Simulation summary

PbZn3SSe3 (P3m1) by MACE-MPA-0 (machine-learned potential) (remark: without LO-TO splitting) -> top zone-centre optical mode 253 1/cm
hexagonal ZrNi2Hg3 (P6/mmm, #191) by PET-OMat-S (machine-learned potential) (remark: without LO-TO splitting) -> top zone-centre optical mode 254 1/cm
WRuCoIr (Pmmm) by PET-OMat-S (machine-learned potential) (remark: without LO-TO splitting) -> top zone-centre optical mode 212 1/cm
tetragonal LaGeAl3 (I4mm, #107) by HSE (remark: without LO-TO splitting) -> top zone-centre optical mode 347 1/cm
cubic MnZrF6, (001) biaxial strain, ε_∥ = +1%, ε_⊥ = 0 by HSE (remark: without LO-TO splitting) -> top zone-centre optical mode 628 1/cm
rhombohedral Nb2Mo3 (R-3m, #166), under 6 GPa pressure by r²SCAN (remark: without LO-TO splitting) -> top zone-centre optical mode 256 1/cm
tetragonal VMnIn (I4mm, #107) by GGA-PBEsol (remark: without LO-TO splitting) -> top zone-centre optical mode 330 1/cm
FeNiAl2 (P4/mmm), on the lattice of FePdAl2 by HSE (remark: without LO-TO splitting) -> top zone-centre optical mode 360 1/cm
rhombohedral SrZnO2 (R-3m, #166) by GGA-PBEsol (remark: without LO-TO splitting) -> top zone-centre optical mode 759 1/cm
r-BN, -1.5% axial strain in the [11-20] direction by rev-vdW-DF2 (remark: without LO-TO splitting) -> top zone-centre optical mode 1384 1/cm; vs experiment: unstrained BN (rhombohedral, ABC stacking, R3m): highest zone-centre phonon 1366 cm⁻¹ (powder, Raman spectroscopy)
orthorhombic La2PtCu (Amm2, #38), (100) biaxial strain, ε_∥ = -3.6%, ε_⊥ = 0 by HSE (remark: without LO-TO splitting) -> top zone-centre optical mode 155 1/cm
Ba2Cu3O5 (Cmmm) by GGA-PBEsol (remark: without LO-TO splitting) -> top zone-centre optical mode 567 1/cm
low-cristobalite AlPO4 by r²SCAN (remark: without LO-TO splitting) -> top zone-centre optical mode 1222 1/cm
AgSn2Te3 (Immm), +2% uniaxial strain along [010] by HSE (remark: without LO-TO splitting) -> top zone-centre optical mode 119 1/cm
orthorhombic Ni2CuAl3 (Cmmm, #65), under 10 GPa pressure by EAM (force field) (remark: without LO-TO splitting) -> top zone-centre optical mode 361 1/cm
hexagonal VIrCo (P63/mmc, #194), (0001) biaxial strain, ε_∥ = +1.5%, ε_⊥ = 0 by GGA-PBEsol (remark: without LO-TO splitting) -> top zone-centre optical mode 281 1/cm
orthorhombic TiCoNiAl (Pmmm, #47) by PET-OMat-S (machine-learned potential) (remark: without LO-TO splitting) -> top zone-centre optical mode 338 1/cm
monoclinic InCdAs2 (P2/m, #10) by GGA-PBEsol (remark: without LO-TO splitting) -> top zone-centre optical mode 218 1/cm
hexagonal Rh6ZnGaSn4 (P6/mmm, #191), with the lattice vectors of Co6ZnGaSn4 by MACE-MPA-0 (machine-learned potential) (remark: without LO-TO splitting) -> top zone-centre optical mode 375 1/cm
B2 RuAl, (110) biaxial strain, ε_∥ = +1.5%, ε_⊥ = 0 by HSE (remark: without LO-TO splitting) -> top zone-centre optical mode 308 1/cm
tetragonal MgHg2Zn2Se5 (I-4m2, #119) by r²SCAN (remark: without LO-TO splitting) -> top zone-centre optical mode 315 1/cm
tetragonal In3SbSe2 (I4/mmm, #139), +2.4% axial strain in the [110] direction by GGA-PBEsol (remark: without LO-TO splitting) -> top zone-centre optical mode 156 1/cm
rhombohedral LaPtCu2 (R3m, #160), with the lattice vectors of LaNiCu2 by PET-OMat-S (machine-learned potential) (remark: without LO-TO splitting) -> top zone-centre optical mode 246 1/cm
trigonal SnVAsO6 (P312, #149) by GGA-PBEsol (remark: not the ground state; without LO-TO splitting) -> top zone-centre optical mode 585 1/cm
triclinic AlPS3Se (P1, #1) by r²SCAN (remark: without LO-TO splitting) -> top zone-centre optical mode 539 1/cm
monoclinic Mg2BrI3 (Pm, #6), +3% [010] uniaxial strain, lateral dimensions fixed by r²SCAN+D3(BJ) (remark: without LO-TO splitting) -> top zone-centre optical mode 266 1/cm
orthorhombic In3AlAs2Sb2 (Cmm2, #35), -0.5% axial strain in the [010] direction by SevenNet-l3i5 (machine-learned potential) (remark: without LO-TO splitting) -> top zone-centre optical mode 308 1/cm
Heusler Co2MnGa (Fm-3m) by PET-OMat-S (machine-learned potential) (remark: without LO-TO splitting) -> top zone-centre optical mode 259 1/cm; vs experiment: Co2MnGa (Fm-3m): highest zone-centre phonon 260 cm⁻¹ (film, room-temperature infrared reflectance and transmittance)
orthorhombic In2Ga3AlSb6 (Pmm2, #25) by GGA-PBEsol (remark: without LO-TO splitting) -> top zone-centre optical mode 314 1/cm
rhombohedral MgIn2HfO6 (R3, #146), -4.5% [11-20] uniaxial strain, lateral dimensions fixed by GGA-PBEsol (remark: without LO-TO splitting) -> top zone-centre optical mode 695 1/cm
tetragonal HfTiSi (P4/nmm, #129), +2.4% [110] uniaxial strain, lateral dimensions fixed by HISS (remark: without LO-TO splitting) -> top zone-centre optical mode 367 1/cm
TaPt2Cu (Pmmm) by EAM (force field) (remark: without LO-TO splitting) -> top zone-centre optical mode 198 1/cm